At the CHGNet 0.3.0 (machine-learned potential) level, corundum V2O3 in R-3c (+1.5% shear strain between [0001] and [1-100]) (remark: doubtful: it relaxed to a cell whose proportions differ from the given one's by over 8%) shows a strain energy of 0.129 meV atom⁻¹ and a tangential stress of 0.229 GPa.

According to GGA-PBE, LiCuTi₄S₈ in F4̄3m, #216 has a unit-cell parameter a of 10.09 angstrom, a density ρ of 3.352 g/cc and a nearest-neighbor distance averaged over all atoms of 2.341 angstrom.

According to GGA-PBE, LiNiSi₄ in I4/mcm, #140 has a net spin moment of 0.00 μ_B/atom.

According to GFN1-xTB (tight binding), ZrS2 in P21/c (+0.8% biaxial strain in the (010) plane) has a volume of 21.3 Å3/atom.

At the PBE+D3(BJ) level, V₂TaAsS₆ in Cm, #8 shows a volume of 18.6 Å3/atom.

At the PBE+D3(BJ) level, WS₂ (tungsten disulfide) in P3̄m1, #164 shows a density ρ of 7.962 g/cc, a nearest-neighbor distance averaged over all atoms of 2.420 angstrom, a unit-cell parameter a of 3.186 angstrom, a c-axis lattice parameter of 5.883 angstrom and a minimum W–neighbor distance d_min of 2.420 angstrom. As measured, WS2 (tungstenite, hexagonal, P63/mmc) has a density of 7.5 g/cm³ (283 K).

According to MACE-MPA-0 (machine-learned potential), TaVS₅ in I4mm, #107 (at 1 GPa) has a volume of 31.8 Å3/atom.

At the SevenNet-l3i5 (machine-learned potential) level, hcp silver in P6₃/mmc, #194 shows a volume of 18.1 Å3/atom. Experiment gives Ag (P63/mmc) a volume of 17.81 Å³/atom (diffraction).

According to GGA-PBE, Al₇As₃PSb₃ in P1, #1 has a volume of 25.7 Å3/atom.

At the GGA-PBE level, HfZrO₄ (HZO) in C2/m, #12 (+0.5% biaxial strain in the (010) plane) shows a distance from hafnium to the furthest atom in its first coordination sphere of 2.218 angstrom and an ε_zz (z normal to the (010) plane) of -0.452 %.

According to PW91, a sheet of MoSe2 has a calculated E_gap of 1.42 eV.

According to PW91, Na2ClI in Amm2 (remark: doubtful) has a harmonic average of the effective mass of holes over crystal directions of 0.880 mₑ.

According to DFT-LDA, Ni2SeS in P-6m2 (+1.8% shear strain between [1-100] and [0001]) has a mean Fermi velocity ⟨v_F⟩ of 3.925 10⁵ m/s, a strain energy of 0.048 meV atom⁻¹ and a tangential stress of 0.093 GPa.

According to GGA-PBE, 3C-silicon carbide in F4̄3m, #216 (+1.5% biaxial strain in the (110) plane) has a strain energy of 7.644 meV atom⁻¹ and an average in-plane stress (σ_xx + σ_yy)/2 (tensile > 0) of 7.785 GPa.

According to r²SCAN, Nb₂S₅ in Pbam, #55 has a density ρ of 3.044 g/cc, a nearest-neighbor distance averaged over all atoms of 2.287 angstrom, a unit-cell parameter a of 6.078 angstrom, a b-axis length of 15.60 angstrom, a c-axis lattice parameter of 3.982 angstrom and a mean radius of the first coordination shell around the sulfur site of 2.324 angstrom.

According to GGA-PBEsol, RbCuMnS₂ in I4̄m2, #119 (-0.5% biaxial strain in the (100) plane) has a volume of 20.0 Å3/atom.